{"compound": "calcium tin lead oxide Ca4SnPbO8", "space_group": "P2/m", "method": "DFT-PBE", "mean distance from Pb to its 6 nearest neighbours [Å]": 2.226, "mean distance from Sn to its 6 nearest neighbours [Å]": 2.148}
{"compound": "FeSb2", "space_group": "Pnnm", "method": "MACE-MPA-0 (machine-learned potential)", "volume [Å³/atom]": 20.2, "experimental value": "volume 20.32 Å³/atom (diffraction)"}